DFT results

In experiments on Fe2O3 (R-3c), the C33 is 299.2 GPa (single crystal, 298 K, ultrasonic), the C44 is 85.3 GPa and the C66 is 93.5 GPa (hematite, single crystal). Calculations on α-Fe2O3 (space group R-3c) with r2SCANh yield a c33 of 330 GPa, a c44 of 89.3 GPa and a c66 of 97.9 GPa.